Simulation summary

PBEsol run on beta-tin in I4_1/amd, tetragonal, +2% biaxial strain in the (110) plane finished: volume = 27.5 Å³ per atom [measured: unstrained Sn (I41/amd): volume = 27.06 Å³/atom (298 K, diffraction)]
r2SCAN+SOC run on alpha-diplatinum silicide, +5.4% shear strain between [110] and [001] finished: calculated band gap = 0.00 eV
r2SCAN+D3(BJ) run on BiIn2LaTe6 in Cm finished: hole mass (harmonic mean over directions) = 0.373 m_e
SOGGA run on tetragonal CuAg2KO2 in I4/mmm, tetragonal (remark: doubtful: the cell is unstable against strain in DFT) finished: elastic constant C11 = 4.40 GPa, elastic constant C12 = 176.8 GPa, elastic constant C13 = 43.39 GPa, elastic constant C33 = 121.1 GPa, elastic constant C44 = -23.73 GPa
rev-vdW-DF2 run on tetragonal PdFeZr4 in P4/mmm, tetragonal (remark: doubtful: it includes the strain energy of another functional's geometry) finished: formation energy = -0.30 eV per atom
HSE06 run on MgCu4Sn in F-43m, +2% biaxial strain in the (001) plane, other dimensions held finished: calculated band gap = 0.00 eV
r2SCAN run on tetragonal tantalum dioxide in P4_2/mnm, tetragonal, on the lattice of VO2 finished: density of states within about 0.2 eV of the Fermi level = 0.411 states/eV per atom
r2SCAN run on tetragonal V3NbNi4 in I4/mmm, tetragonal finished: density of states within about 0.2 eV of the Fermi level = 0.923 states/eV per atom
r2SCAN run on tetragonal Sn3CdSe4 in P4/mmm, tetragonal, +4.5% shear strain between [100] and [001] finished: density of states within about 0.2 eV of the Fermi level = 0.076 states/eV per atom, energy relative to the unstrained cell = 2.955 meV/atom, shear stress = 0.800 GPa
PBEsol run on monoclinic AgCu2ScY2O6 in C2, monoclinic (remark: doubtful) finished: hole mass (harmonic mean over directions) = 3.370 m_e
PET-OMat-S (machine-learned potential) run on hexagonal Ni2Dy2Te in P-6m2, hexagonal finished: bulk modulus = 78 GPa
LDA run on NaLiTe in P42/mmc finished: mean electron effective mass = 0.22 electron masses
r2SCAN run on orthorhombic CrTi2Hf in Immm, orthorhombic finished: volume = 16.9 Å³ per atom
rVV10 run on V2PtS4Se2 in P3m1 finished: formation energy = -0.68 eV per atom
LAK run on orthorhombic CdAg2GeS2Te2 in Fmm2, orthorhombic (remark: doubtful: it includes the strain energy of another functional's geometry) finished: formation energy = -0.35 eV per atom
MS-B86bl run on hexagonal Ti3YB8 in P6/mmm, hexagonal (remark: doubtful: it includes the strain energy of another functional's geometry) finished: formation energy = -0.86 eV per atom
PBEsol+SOC run on LiFe2Si in Fm-3m finished: net magnetic moment = 0.59 μB per atom
TASK run on orthorhombic HgMg3O4 in Pmmm, orthorhombic finished: calculated smallest direct gap = 2.647 eV
PBEsol run on rhombohedral Au2Nb3Hf3 in R32, rhombohedral finished: density of states within about 0.4 eV of the Fermi level = 0.703 states/eV per atom, shear modulus (Hill average) = 83.45 GPa, Young's modulus (Hill average) = 215.2 GPa, highest zone-centre vibration of the computed cell = 272.0 cm⁻¹, energy of mixing from Nb3Au and Hf3Au in the Pm-3n structure = -47.77 meV/atom, Poisson's ratio (Hill average) = 0.290
LDA run on trigonal GaInTe in P3m1, trigonal finished: density of states within about 0.2 eV of the Fermi level = 0.324 states/eV per atom, mean Fermi velocity = 7.877 10⁵ m/s
r2SCAN run on orthorhombic Co2Ca2BSi in Immm, orthorhombic, -1% biaxial strain in the (100) plane finished: lowest optical phonon at the zone centre (negative if imaginary) = 98.16 cm⁻¹
PBEsol+D3(BJ) run on rhombohedral Sr2BaLi3P3 in R32, rhombohedral (remark: doubtful: it includes the strain energy of another functional's geometry) finished: formation energy = -0.95 eV per atom
MACE-MPA-0 (machine-learned potential) run on orthorhombic Pb4Ge3Si3 in Imm2, orthorhombic finished: lowest optical phonon at the zone centre (negative if imaginary) = 19.46 cm⁻¹
PBEsol run on cubic MoKCs2Cl6 in Fm-3m, cubic finished: formation energy = -1.63 eV per atom
EAM (force field) run on tetragonal AlAg8 in I4/mmm, tetragonal (remark: without LO-TO splitting) finished: highest zone-center phonon frequency = 215 cm⁻¹
PBEsol run on infinite-layer CuSrO2 finished: bulk modulus = 123 GPa
PET-OMat-S (machine-learned potential) run on tetragonal Al3Sc2La in P4/mmm, tetragonal (remark: without LO-TO splitting) finished: highest zone-center phonon frequency = 261 cm⁻¹
r2SCAN-L run on NbRuCuAl in F-43m finished: density of states within about 0.2 eV of the Fermi level = 0.942 states/eV per atom, mean Fermi velocity = 2.488 10⁵ m/s
r2SCAN run on θ-aluminium oxide, at 6 GPa (remark: without LO-TO splitting) finished: highest zone-center phonon frequency = 873 cm⁻¹ [measured: Al2O3 (corundum, R-3c) at ambient pressure: highest zone-centre phonon = 751 cm⁻¹ (ceramic, Raman backscattering)]
LDA (VWN) run on orthorhombic Pt2MnMg in Pmmm, orthorhombic, at 4.5 GPa finished: density of states within about 0.4 eV of the Fermi level = 0.400 states/eV per atom, largest spin moment on one atom = 3.744 μB
PBEsol run on trigonal GaIn3Ag4O8 in P-3m1, trigonal finished: bulk modulus = 129 GPa
PBEsol run on Mo2GeSi3 in Amm2 finished: density of states within about 0.2 eV of the Fermi level = 0.097 states/eV per atom, shear modulus (Hill average) = 179.8 GPa, Young's modulus (Hill average) = 419.3 GPa, Drude plasma energy (mean over directions) = 2.345 eV, resistivity times mean free path, ρλ (mean over directions) = 53.43 10⁻¹⁶ Ω m², Poisson's ratio (Hill average) = 0.166